{"compound": "CdAsP", "space_group": "I2_12_12_1", "method": "vdW-DF3-opt2", "calculated minimum vertical band gap [eV]": 0.987}
{"compound": "Al3PAsSb", "space_group": "Cm", "system": "under 1 GPa pressure", "method": "DD-RSH-CAM", "calculated minimum vertical band gap [eV]": 1.458}
{"compound": "CsMgAgS2", "space_group": "Cmme", "system": "+3% equibiaxial strain in (010), other strain components zero", "method": "HISS+SOC", "calculated minimum vertical band gap [eV]": 3.800, "E(ε) − E(0) [meV atom⁻¹]": 8.002, "mean in-plane stress (negative in compression) [GPa]": 1.423}
{"compound": "ordered Mg0.5Cd0.5Se", "space_group": "P-4m2", "system": "-3.6% equibiaxial strain in (001), other strain components zero", "method": "HSE06", "calculated minimum vertical band gap [eV]": 2.692}
{"compound": "Mg3AlGaSe6", "space_group": "R3m", "system": "+1.5% uniaxial strain along [1-100]", "method": "HISS+SOC", "calculated minimum vertical band gap [eV]": 0.725}
{"compound": "ScVO4", "space_group": "P2/c", "system": "at 3 GPa", "method": "LDA", "calculated minimum vertical band gap [eV]": 2.010, "experiment": "ScVO4 (I41/amd) at ambient pressure: optical gap 3.49 eV (77 K, lowest band of the luminescence excitation spectrum)"}
{"compound": "trichloroborane", "space_group": "P6_3/m", "system": "under 4 GPa pressure", "method": "PBEsol+D3", "calculated minimum vertical band gap [eV]": 3.952}
{"compound": "HfZrO4", "space_group": "C2/m", "method": "HISS", "calculated minimum vertical band gap [eV]": 6.913}
{"compound": "Mg4ZnSe5", "space_group": "R3m", "system": "on the lattice of Mg4ZnS5", "method": "r2SCAN+D4", "calculated minimum vertical band gap [eV]": 3.157}
{"compound": "ScAl2N3", "space_group": "P-6m2", "method": "DSH", "calculated minimum vertical band gap [eV]": 4.051}
{"compound": "pyrargyrite (Ag3SbS3)", "space_group": "R3c", "method": "HISS+SOC", "calculated minimum vertical band gap [eV]": 2.784}
{"compound": "anatase hafnium dioxide", "space_group": "I4_1/amd", "method": "r2SCANh", "calculated minimum vertical band gap [eV]": 6.160, "experiment": "HfO2 (phase not stated): smallest direct gap 5.9 eV"}
{"compound": "Li2MgHgF6", "space_group": "R3", "method": "HSE06", "calculated minimum vertical band gap [eV]": 5.086}
{"compound": "3R-tungsten disulphide", "system": "biaxially strained by +3% in the (0001) plane", "method": "rev-vdW-DF2", "calculated minimum vertical band gap [eV]": 1.499, "experiment": "unstrained WS2 (3R, R3m): smallest direct gap 2.06 eV (77 K, A exciton transition energy, exciton binding not added)"}
{"compound": "Cd2Pb2ZnSe5", "space_group": "R3m", "system": "lattice fixed to that of Cd2Hg2ZnSe5", "method": "r2SCAN", "calculated minimum vertical band gap [eV]": 1.457}
{"compound": "MgZn2S3", "space_group": "P-4m2", "method": "HSE06", "calculated minimum vertical band gap [eV]": 3.618}
{"compound": "RbSnAs", "space_group": "R3m", "method": "HSE06", "calculated minimum vertical band gap [eV]": 0.858}
{"compound": "Ga7NAs6", "space_group": "R3", "system": "on the lattice of Al7NAs6", "method": "GW (G0W0 from r2SCAN)", "calculated minimum vertical band gap [eV]": 1.304}
{"compound": "PdGeS4", "space_group": "C2/m", "method": "rVV10", "calculated minimum vertical band gap [eV]": 0.878}
{"compound": "ordered Ge0.5Si0.5O2", "space_group": "C222_1", "method": "HSE03", "calculated minimum vertical band gap [eV]": 6.172}
{"compound": "Rb3LuBr6", "space_group": "R-3", "method": "LDA", "calculated minimum vertical band gap [eV]": 4.137}
{"compound": "diarsenic trisulfide", "space_group": "Pnma", "method": "PBEsol+D3(BJ)", "calculated minimum vertical band gap [eV]": 1.045, "experiment": "As2S3 (phase not stated): smallest direct gap 2.8 eV (single crystal, absorption)"}
{"compound": "Cs2TiCl6", "space_group": "P-3m1", "method": "LDA", "calculated minimum vertical band gap [eV]": 2.182}
{"compound": "osmium tetraphosphide", "space_group": "C222_1", "method": "HISS+SOC", "calculated minimum vertical band gap [eV]": 1.953, "experiment": "OsP4 (h, triclinic, P-1): band gap 0.6 eV (powder, 450 to 500 K, thermal gap, twice the resistivity activation energy, resistivity vs temperature)"}
{"compound": "titanite-type CaGe2O5", "space_group": "C2/c", "method": "LDA", "calculated minimum vertical band gap [eV]": 3.096}
{"compound": "NaSbSe2", "space_group": "R-3m", "system": "+1.5% equibiaxial strain in (11-20), other strain components zero", "method": "HSE06", "calculated minimum vertical band gap [eV]": 1.489, "E(ε) − E(0) [meV atom⁻¹]": 3.213, "mean in-plane stress (negative in compression) [GPa]": 1.283, "experiment": "unstrained NaSbSe2 (Fm-3m): band gap 1.3 eV (298 K, approximate)"}
{"compound": "CsInCl3", "space_group": "Fm-3m", "method": "B1WC", "calculated minimum vertical band gap [eV]": 2.720, "experiment": "CsInCl3 (charge-ordered distorted double perovskite, I4/m): optical gap 2.9 eV (300 K, optical absorbance in diamond anvil cell)"}
{"compound": "CaCd2Sb2", "space_group": "P-3m1", "system": "under 4 GPa pressure", "method": "M06-HF", "calculated minimum vertical band gap [eV]": 5.646}
{"compound": "Zn5Se3STe", "space_group": "Cm", "system": "-1% biaxial strain in the (001) plane", "method": "r2SCAN0", "calculated minimum vertical band gap [eV]": 2.932}
{"compound": "magnesia", "space_group": "P6_3mc", "system": "lattice fixed to that of ZnO", "method": "HSE06", "calculated minimum vertical band gap [eV]": 5.307, "experiment": "unstrained MgO (Fm-3m): band gap 7.8 eV (direct)"}
{"compound": "Rb2AuCuTe2", "space_group": "P-6m2", "system": "lattice fixed to that of K2AuCuTe2", "method": "HSE06", "calculated minimum vertical band gap [eV]": 0.463}
{"compound": "Cd2Hg3S3Se2", "space_group": "Imm2", "method": "HSE12s", "calculated minimum vertical band gap [eV]": 0.829, "hole eff. mass (directional harmonic avg.) [m_0]": 0.203}